First-principles data

hafnium zirconate(001) (#14), 5.4 Å film
functional: PBE
conduction band minimum below the vacuum level: 3.2 eV

L10 PdPt(101) (#123), 13.5 Å film
functional: PBEsol
surface energy: 1.8 J/m²

Sn4Se7S (#156)
functional: r²SCAN+rVV10
calculated largest spacing between adjacent energy levels near the Fermi level: 0.982 eV
calculated electronic gap between occupied and empty levels: 0.982 eV

BiSbSe2Te (#12), isolated sheet, 1 layer
functional: vdW-DF-cx
calculated band gap Eg: 1.0 eV
experimental value: bulk BiSbSe2Te (alloy, R-3m): band gap = 0.26 eV (5 K, onset of infrared transmittance)

Al4Ga4As7Sb (#6), Sn_Al (site 3 of 4), 1 in 8
functional: PBEsol
lattice parameter a: 7.061 angstrom
unit-cell parameter b: 4.095 angstrom
c-axis length: 13.47 angstrom
average distance from the dopant site to its 4 nearest neighbors: 2.643 angstrom
atomic volume change ΔΩ/Ω0: 2.037 %

aluminium antimonide(110), 11.0 Å film
functional: MS2
E_vac − E_VBM: 5.1 eV
experimental value: ionisation energy = 5.22 eV ((110) face)

AlBN2 (#8), S_N (4-fold site), 1 in 16
functional: rev-vdW-DF2
lattice parameter a: 5.848 angstrom
unit-cell parameter b: 2.732 angstrom
c-axis length: 4.946 angstrom
average nearest-neighbor distance at the doped site: 1.872 angstrom
atomic volume change ΔΩ/Ω0: 4.704 %

arsenious oxide (#43)
functional: r²SCAN+D3(BJ)
calculated Eg^dir: 3.812 eV
experimental value: As2O3 (monoclinic, P21/c): band gap = 4.0 eV

VBiSe4 (#10), isolated sheet, 1 layer
functional: PBE+D3(BJ)
distance between the outermost atomic planes: 3.234 angstrom
lattice parameter a: 3.544 angstrom
unit-cell parameter b: 6.898 angstrom

chalcopyrite copper aluminium disulphide, neutral V_S, 32-atom cell, from the pure elements
functional: PBE
remark: doubtful: it includes the strain energy of another functional's geometry
formation energy E_f: 3.3 eV

CrMoS4 (#187), neutral V_S (next to 3 Cr), 24-atom cell
functional: r²SCAN+rVV10
remark: doubtful: the cell isn't fully relaxed
total magnetic moment per cell: 8 Bohr magnetons
maximum atom-resolved spin moment: 2.023 Bohr magnetons

indium monoantimonide(110), 11.5 Å film
functional: PBEsol
E_vac − E_VBM: 4.5 eV
experimental value: ionisation energy = 4.84 eV (single crystal, (110) face, 1x1 surface)

MgZn2-type Ru2Zr
functional: SevenNet-0 (machine-learned potential)
V/N: 17 Å^3/atom
experimental value: volume = 16.23 Å³/atom (diffraction)

MoWN2(11-20) (#156), 4.4 Å film
functional: PBEsol
average distance from each atom to its closest neighbor: 1.956 angstrom
film thickness (nucleus to nucleus): 3.164 angstrom
shortest interatomic distance d_min: 1.917 angstrom

W2TaN3 (#187)
functional: PET-OMat-S (machine-learned potential)
compression modulus: 342 GPa

Al2Ga2SiO8 (#12)
functional: PBE+D3
formation enthalpy: -2.6 eV per atom